Calculations on Fe2PbSi (space group P4/mmm) with MACE-MPA-0 (machine-learned potential) (remark: without LO-TO splitting) yield an ω_max(Γ) of 259 1/cm.
With DFT-HSE06, we obtain for Al2FeOSn4 (space group P-3m1) (remark: doubtful: it includes the strain energy of another functional's geometry) an E_form of 0.12 eV/atom.
With DFT-PBEsol, we obtain for GeInSb (space group P63mc) a DOS within ~0.2 eV of E_F of 0.407 states/eV per atom.
With PBEsol+DMFT, we obtain for CoPt6Sn (space group P4/mmm) (+2% biaxial strain in (001), no Poisson relaxation) a calculated band-gap energy of 0.00 eV.
Calculations on Ga2O6V7 (space group C2/m) (constrained to the Ti7Ga2O6 lattice) with DFT-PBEsol (remark: doubtful: the run may have ended in a false, metastable or unconverged electronic or spin state) yield a total magnetic moment per atom of 0.17 Bohr magnetons per atom.
With DFT-r2SCAN, we obtain for BaGe2PdRh (space group F222) (pressurized to 1.5 GPa) a longest center-to-vertex distance in the Pd coordination polyhedron of 2.506 Å and a ΔV/V of -2.573 %.
With DFT-r2SCAN, we obtain for AsBi2P3Sn8 (space group Pm) a DOS within ~0.4 eV of E_F of 0.350 states/eV per atom.
With DFT-HSE06, we obtain for O4SnW (space group Pnna) (+1.2% shear, axes [010] and [001]) an energy difference ΔE with respect to the unstrained lattice of 0.401 meV per atom and a shearing stress (τ) of 0.774 GPa.
With DFT-PBEsol, we obtain for FeGePb (space group Ima2) a DOS within ~0.2 eV of E_F of 0.648 states/eV per atom, a spin polarization near the Fermi level of -23.40 % and a maximum spin magnetic moment on a single atom of 1.814 μ_B.
With DFT-HSE06, we obtain for LuNi7O12 (space group Im-3) a total magnetic moment per atom of 0.35 Bohr magnetons per atom.
Calculations on CrPt5 (space group Pm) with vdW-DF-C09 yield a total magnetic moment per atom of 0.00 Bohr magnetons per atom.
With DFT (LDA), we obtain for Ba4SSe3 (space group R-3m) an electron effective mass of 0.41 mₑ.
Calculations on Ba4Pd2Au (space group R-3m) with r2SCAN-L yield a DOS within ~0.2 eV of E_F of 0.595 states/eV per atom.
Calculations on NbS2Se6Sn3 (space group P3m1) with rev-vdW-DF2 yield an E_form of -0.48 eV/atom.
With DFT-HSE06, we obtain for Bi2TlS4Cl (space group C2/m) (at 1.5 GPa) a unit-cell parameter a of 12.57 Å, a lattice parameter b of 3.953 Å, a unit-cell edge length c of 8.415 Å, a crystal density of 6.941 g/cm^3, an avg. NN distance r_NN of 2.689 Å and an average nearest-neighbor distance at the 6-coordinate Tl site of 2.690 Å.
Calculations on AgO7S2Ta (space group Cmcm) with r2SCAN0 yield a calculated minimum direct band gap of 4.562 eV.
With MACE-MPA-0+D3(BJ) (machine-learned potential), we obtain for Au2TeBr6 (space group R-3) a Voigt–Reuss–Hill shear modulus of 3.31 GPa, a Hill Young's modulus E_H of 9.25 GPa, a C11 of 26.41 GPa, a C12 of 24.18 GPa, a C13 of 6.61 GPa and a C33 of 17.99 GPa.
Calculations on BaMnO3 (space group P-3m1) with OFR2 (remark: not the ground state) yield a total magnetic moment per atom of 0.60 Bohr magnetons per atom.
Calculations on MoV5 (space group P-3m1) with DFT-r2SCAN yield a DOS within ~0.2 eV of E_F of 1.404 states/eV per atom, a Voigt–Reuss–Hill shear modulus of 37.36 GPa, a Hill Young's modulus E_H of 105.7 GPa, a C11 of 251.6 GPa, a C12 of 175.9 GPa and a C13 of 193.5 GPa.
With PET-OMat-S (machine-learned potential), we obtain for CoCuNdP2 (space group I-4m2) (remark: without LO-TO splitting) an ω_max(Γ) of 323 1/cm.
Calculations on C38H40Cl6N6O2S2 (space group P-1) with HSE06+D3(BJ) yield a calculated band-gap energy of 1.04 eV.
With PET-MAD-S 1.6 (machine-learned potential), we obtain for Pd7Cd (space group Fm-3m) (remark: without LO-TO splitting) an ω_max(Γ) of 223 1/cm.
Calculations on FeSb2O6 (space group P-31c) with rMGGAC yield a DOS within ~0.4 eV of E_F of 0.279 states/eV per atom, a spin polarization near the Fermi level of -82.85 % and a maximum spin magnetic moment on a single atom of 3.942 μ_B.
With PET-OMat-S (machine-learned potential), we obtain for Bi3Sc4Te (space group Cmmm) (remark: without LO-TO splitting) an ω_max(Γ) of 207 1/cm.
With MS1, we obtain for In3Se (space group R-3m) (remark: doubtful: it includes the strain energy of another functional's geometry) an E_form of -0.17 eV/atom.
Measurements on unstrained AsIn (F-43m) find a volume of 27.79 Å³/atom (diffraction). Calculations on 2H-AsIn (uniaxial strain ε = +1% along [0001]) with DFT-PBEsol yield a cell volume per atom of 28.2 A^3/atom.
With vdW-DF-cx, we obtain for SrAu5Zn (space group I-4m2) (remark: doubtful: it includes the strain energy of another functional's geometry) an E_form of -0.43 eV/atom.
Calculations on YBi (space group Pm-3m) with DFT-PBEsol (remark: without LO-TO splitting) yield an ω_max(Γ) of 99 1/cm.
Calculations on Bi3IrMn (space group Cmmm) with TM yield a DOS within ~0.2 eV of E_F of 0.434 states/eV per atom, a spin polarization near the Fermi level of 17.27 % and a maximum spin magnetic moment on a single atom of 3.999 μ_B.
Measurements on unstrained ZrS (tetragonal, P4/nmm) find a = 3.55, c = 6.31 Å. Calculations on ZrS (space group P4/nmm) (+3% biaxial strain in the (110) plane) with DFT-r2SCAN yield a unit-cell parameter a of 3.636 Å, a unit-cell edge length c of 5.727 Å, a crystal density of 5.411 g/cm^3, an avg. NN distance r_NN of 2.605 Å, a minimum first-shell distance around S of 2.605 Å and a longest center-to-vertex distance in the S coordination polyhedron of 3.017 Å.
With DFT-r2SCAN, we obtain for SnGeSi4 (space group Cm) (remark: doubtful) an electron effective mass of 0.26 mₑ.
Calculations on WMo2Se6 (space group P-6m2) (+3% biaxial strain in the (0001) plane, other dimensions held) with HSE06+D3 yield an avg. NN distance r_NN of 2.531 Å, a minimum first-shell distance around W of 2.535 Å and a longest center-to-vertex distance in the W coordination polyhedron of 2.535 Å.